Simulation summary

Formula  Space group  System  measured  Theory  Result
wurtzite CdS  P63mc  -2% uniaxial strain along [0001]  unstrained CdS (P63mc): band gap 2.45 eV (298 K)  MGGAC  calculated minimum direct band gap 2.239 eV
trigonal CaMg2N2O8  P-3, trigonal  -  -  DD-RSH-CAM  calculated minimum direct band gap 9.722 eV
monoclinic Cu2Ga2STe3  C2, monoclinic  -  -  HSE06  calculated minimum direct band gap 1.451 eV
orthorhombic B3N2P  Imm2, orthorhombic  +1.2% biaxial strain parallel to (100)  -  r2SCANh  calculated minimum direct band gap 1.330 eV
orthorhombic GeO2 (germanium dioxide)  Ima2, orthorhombic  under uniaxial strain of +1% in the [100] direction  unstrained GeO2 (rutile, P42/mnm): band gap 4.68 eV (10 K, optical absorption)  r2SCAN  calculated minimum direct band gap 4.605 eV
triclinic Lu3CuO6  P-1, triclinic  under uniaxial strain of +1% in the [100] direction  -  r2SCAN+D4  calculated minimum direct band gap 1.096 eV
AlInGa2S4Se2  P1  +2.4% uniaxial strain along [010]  -  HSE06  calculated minimum direct band gap 1.790 eV; strain energy per atom 1.802 meV/atom; axial stress under uniaxial loading (tensile positive) 0.969 GPa
rhombohedral Ba3Ta2O8  R-3m, rhombohedral  -  -  HSEsol  calculated minimum direct band gap 5.974 eV
trigonal MgCd2S2Te  P3m1, trigonal  -  -  HISS  calculated minimum direct band gap 1.340 eV
SiGe  Pnnm  -  -  HSE06  calculated minimum direct band gap 1.074 eV
AgAlSe2  R-3m  on the lattice of AgAlS2  unstrained AgAlSe2 (I-42d): band gap 2.55 eV  r2SCAN  calculated minimum direct band gap 2.291 eV
orthorhombic InAlPAs  Pmm2, orthorhombic  -  -  r2SCAN  calculated minimum direct band gap 1.573 eV